polar orthorhombic (Pca21) Hf0.5Zr0.5O2 with In on 12.5% of the cation sites and compensating vacancies on 3.12% of the O sites, stress-free, one quasi-random Hf14Zr14In4O62 cell by HSE06 (remark: not checked against measurements) -> lattice parameter a 5.253 Å, unit-cell edge b 5.062 Å, unit-cell parameter c 5.107 Å
SnPdMgLi (F-43m, No. 216) by RPBE -> lattice parameter a 6.584 Å [measured: a = 6.412 Å (powder X-ray diffraction)]
RP Sr2TiO4, (001) thin film, -2% in-plane biaxial strain, I4/mmm, ideal Ruddlesden-Popper setting with a ≤ b by LDA (remark: not checked against measurements) -> lattice parameter a 3.758 Å, cell parameter along the b axis 3.758 Å, c-axis length 12.544 Å, V/f.u. 88.56 Å3, mean octahedron–anion–octahedron bond angle 180.0 degrees
vacancy-compensated, anion-doped Pca2₁ HfO2 with N on 6.25% of anion sites and 3.12% of O sites empty, variable-cell relaxation to zero stress, Hf32O58N4 supercell by r2SCAN (remark: not checked against measurements) -> lattice parameter a 5.211 Å, unit-cell edge b 5.053 Å, unit-cell parameter c 5.075 Å
ZB Al0.75Sc0.25N with O at 12.5% of the anion sites and charge-balancing vacancies at 4.17% of the cation sites, fully relaxed Al34Sc12N42O6 supercell, one special quasi-random structure by r2SCAN+rVV10 (remark: not checked against measurements) -> lattice parameter a 4.486 Å
rutile TiO2 with 2 Ga_Ti and 1 V_O per 12-f.u. cell, lowest arrangement found, stress-free, space group Pmm2, the ideal rutile cell's axes a ≤ b by LDA (remark: not checked against measurements) -> lattice parameter a 4.549 Å, cell parameter along the b axis 4.549 Å, c-axis length 2.928 Å, V/f.u. 30.29 Å3, maximum lattice angle deviation from 90° 1.2 degrees
rutile TiO2 with 2 Al_Ti and 1 V_O per 16-f.u. cell, most stable candidate in the search, +2% biaxially strained (001) layer with Cm symmetry, rutile prototype axes with b ≥ a by LDA (remark: not checked against measurements; the rutile cell can't hold a distortion that may lower it) -> lattice parameter a 4.627 Å, cell parameter along the b axis 4.627 Å, c-axis length 2.878 Å, V/f.u. 30.80 Å3, maximum lattice angle deviation from 90° 1.1 degrees
boron-doped Ga0.75Sc0.25N, hexagonal BN-like polymorph with planarity enforced, 2.08% cation-site doping, fully relaxed Ga35Sc12BN48 supercell, one special quasi-random structure by r2SCAN+rVV10 (remark: not checked against measurements) -> lattice parameter a 3.391 Å, unit-cell parameter c 4.615 Å
polar orthorhombic (Pca21) ZrO2 with Sc on 6.25% of the cation sites and compensating vacancies on 1.56% of the O sites, (001) film at 0% biaxial strain, one quasi-random Zr30Sc2O63 cell by PBEsol (remark: not checked against measurements) -> lattice parameter a 5.246 Å, unit-cell edge b 5.050 Å, unit-cell parameter c 5.081 Å
perovskite SrTiO3 with 1 Ti replaced by Ga and 1 O by F in a supercell of 8 formula units, lowest-energy configuration found, zero stress, space group Pm, pseudocubic axes with a ≤ b ≤ c by r2SCAN+rVV10 (remark: not checked against measurements; its symmetry isn't settled) -> lattice parameter a 3.880 Å, cell parameter along the b axis 3.896 Å, c-axis length 3.918 Å, V/f.u. 59.22 Å3, mean octahedron–anion–octahedron bond angle 172.5 degrees
perovskite SrTiO3 with 1 Ti replaced by Al and 1 O by F in a supercell of 4 formula units, minimum-energy configuration among those sampled, fully optimized, P4 symmetry, a ≤ b ≤ c in pseudocubic notation by PBEsol (remark: not checked against measurements) -> lattice parameter a 3.847 Å, cell parameter along the b axis 3.847 Å, c-axis length 3.917 Å, V/f.u. 57.96 Å3, mean octahedron–anion–octahedron bond angle 174.1 degrees
ZrO2:Te (Pca2₁, Te on 12.5% of cation sites), fully relaxed Zr28Te4O64 supercell, one special quasi-random structure by HSE06 (remark: not checked against measurements) -> lattice parameter a 5.323 Å, unit-cell edge b 5.089 Å, unit-cell parameter c 5.098 Å
(Zn, Zr) co-doped layered hexagonal AlN with 25% Zn and 25% Zr on the cation sites, layers held flat, fully relaxed Al24Zn12Zr12N48 supercell, one special quasi-random structure by r2SCAN+rVV10 (remark: not checked against measurements) -> lattice parameter a 3.452 Å, unit-cell parameter c 4.424 Å
TiO2:La,Li (rutile, 2 La_Ti + 2 Li_i in 8 f.u.), lowest arrangement found, stress-free, space group Ima2, the ideal rutile cell's axes a ≤ b by LDA (remark: not checked against measurements) -> lattice parameter a 4.808 Å, cell parameter along the b axis 4.808 Å, c-axis length 3.292 Å, V/f.u. 37.68 Å3, maximum lattice angle deviation from 90° 8.0 degrees
wurtzite GaN with Zn on 16.7% of the cation sites and Ti on 16.7% of the cation sites, (0001) film at 0% biaxial strain, one quasi-random Ga32Zn8Ti8N48 cell by r2SCAN+rVV10 (remark: not checked against measurements) -> lattice parameter a 3.209 Å, unit-cell parameter c 5.182 Å
wurtzite-structure Al0.75Sc0.25N with 6.25% cation-site occupancy by zirconium and 2.08% charge-compensating metal-site vacancies, fully relaxed Al32Sc12Zr3N48 supercell, one special quasi-random structure by PBEsol (remark: not checked against measurements) -> lattice parameter a 3.284 Å, unit-cell parameter c 4.908 Å
Ni3SrGe2 (P63/mmc, No. 194) by PBEsol -> lattice parameter a 4.0026 Å, c-axis length 14.0513 Å
wz-GaN with a cation-site Y concentration of 16.7%, fully relaxed Ga40Y8N48 supercell, one special quasi-random structure by HSE06 (remark: not checked against measurements) -> lattice parameter a 3.292 Å, unit-cell parameter c 5.249 Å
(Sr, Hf)-codoped w-GaN with Sr on 25% and Hf on 25% of cation sites, fully relaxed Ga24Sr12Hf12N48 supercell, one special quasi-random structure by r2SCAN (remark: not checked against measurements) -> lattice parameter a 3.497 Å, unit-cell parameter c 5.425 Å
wz-ZnO with a cation-site Sr concentration of 25%, fully relaxed Zn36Sr12O48 supercell, one special quasi-random structure by PBEsol (remark: not checked against measurements) -> lattice parameter a 3.401 Å, unit-cell parameter c 5.361 Å
rutile TiO2 with 1 N for O and 1 F for O in 8 formula units, lowest arrangement found, stress-free, space group Cm, the ideal rutile cell's axes a ≤ b by PBEsol (remark: not checked against measurements) -> lattice parameter a 4.608 Å, cell parameter along the b axis 4.608 Å, c-axis length 2.960 Å, V/f.u. 31.42 Å3, maximum lattice angle deviation from 90° 0.9 degrees
zb-GaN:Mg,Zr with Mg on 12.5% and Zr on 12.5% of cation sites, fully relaxed Ga36Mg6Zr6N48 supercell, one special quasi-random structure by r2SCAN (remark: not checked against measurements) -> lattice parameter a 4.587 Å
wurtzite GaN with Zn on 4.17% of the cation sites and Hf on 4.17% of the cation sites, stress-free, one quasi-random Ga44Zn2Hf2N48 cell by r2SCAN+rVV10 (remark: not checked against measurements) -> lattice parameter a 3.196 Å, unit-cell parameter c 5.188 Å
AlB2 (P6/mmm, No. 191) by PBEsol -> lattice parameter a 2.9975 Å, c-axis length 3.2646 Å [measured: a = 3.005 Å (hexagonal)]